Computed values

r2SCAN+rVV10 gives Al4Hf3S12 (C2/m, monoclinic) a net moment of 0.00 μB per atom.
HSE (32% exact exchange) predicts that C incorporated into Al36Ga12N48 has an energy over the unstrained binaries of 8 meV per cation.
DFT-PBE predicts that Ir4Sn4Sr3 (I-43m, cubic) has a volume of 24.8 Å³ per atom.
DFT-r2SCAN gives Li3Te2 (P4/nmm, tetragonal) a volume of 23.7 Å³ per atom.
DFT-r2SCAN predicts that cupric selenide (CuSe) (P-3m1, trigonal) has a volume of 20.5 Å³ per atom. Experimentally, CuSe (P63/mmc) has a volume of 19.31 Å³/atom (diffraction).
DFT-PBE predicts that the (310) surface plane of La2Ru (I4/mcm, tetragonal) has a surface energy of 0.57 J/m².
vdW-DF-cx gives O3Rb2Sn2 (R-3m, rhombohedral) a volume of 23.0 Å³ per atom. Experiment gives it a volume of 23.07 Å³/atom (diffraction).
r2SCAN+rVV10 gives F8PbSn (Cmmm, orthorhombic) a calculated band gap of 2.78 eV.
DFT-r2SCAN predicts that Al3AuIr5Zr (I4/mmm, tetragonal) has an energy of formation of -0.87 eV per atom.
r2SCAN with spin-orbit coupling gives Rb3Cu3As2 (R-3m) a spin splitting at the valence edge in r2SCAN of 0.000 meV, a Rashba coefficient of the valence edge in r2SCAN of 0.00 eV Å, a spin splitting at the conduction edge in r2SCAN of 0.000 meV, a Rashba coefficient of the conduction edge in r2SCAN of 0.00 eV Å and a valley splitting of the valence edge in r2SCAN of 0.000 meV.
DFT-PBE gives AuSr (Pm-3m, cubic) a volume of 28.4 Å³ per atom. In experiments on AuSr (P21/m), the volume is 29.10 Å³/atom (diffraction).
BEEF-vdW predicts that Au3Te4V (P-43m, cubic) (compare: mixture) has a formation energy in BEEF-vdW of -0.135 eV per atom, a spread of the formation energy over BEEF-vdW's ensemble of 0.099 eV per atom, a spread of the energy above the mixture of its competing phases of 55 meV per atom and a share of the ensemble in which it lies below the mixture of its competing phases of 31 %.
DFT-r2SCAN gives H4MgSr (Cmc2_1, orthorhombic) an energy of formation of -0.49 eV per atom.
DFT-r2SCAN gives InPt2Sn2 (P-3m1, trigonal) a volume of 21.5 Å³ per atom.
DFT-PBEsol predicts that CeNiSn (Pnma, orthorhombic) (remark: the magnetic order is undecided) has a net moment of 0.00 μB per atom.
DFT-r2SCAN gives Hf2InO8Sb (C2/c, monoclinic) a binding energy of a hydrogen-like donor of 35.67 meV, an orbital radius of a hydrogen-like donor of 12.2 Å and a static permittivity that screens a point charge of 16.2.
r2SCAN+rVV10 gives CsPt2Zn2 (I4/mmm, tetragonal) a volume of 21.1 Å³ per atom.
VASP (PBEsol) predicts that the Σ7(21-30) GB in Ru with two segregated B solutes has a boundary energy of -0.609 J/m², an embrittling potency of -0.194 eV per solute and a boundary expansion of 0.434 Å.
r2SCAN+rVV10 gives MAB phase Mo2AlB2 (Cmmm) a volume of 11.0 Å³ per atom.
DFT-r2SCAN predicts that O5P2Pr4Zn2 (Cmce, orthorhombic) has an energy of formation of -2.56 eV per atom.
DFT-PBEsol predicts that AlIn3Sb4 deformed to +0.7% strain has an energy above the binaries of 4.7 meV per atom.
Our DFT code (r2SCAN) predicts that MoTe2, doped with 10^20.7 cm⁻³ Nb, grown at 800 °C with anion share 0.7 and 10^0 bar of hydrogen, annealed at 425 °C has a log10 of the holes per cm³ of 20.70, an acceptor level of 0.0649 eV, a log10 of the solubility per cm³ of 20.95 and a supersaturation of -0.112 eV.
Our DFT code (r2SCAN) predicts that 10^20.45 cm⁻³ Ga-doped Ge after growth at 600 °C in 10^−4 bar of hydrogen followed by an anneal at 600 °C (remark: an upper limit) has a log10 of the compensating charge per cm³ of 12.
PBE spin-spin tensor gives VV (q = 0) in 3C-SiC with one back Ge and strain components (−2%, +2%, −2%) a zero-field splitting D of 1478 MHz and a rhombic splitting E of 90.9 MHz.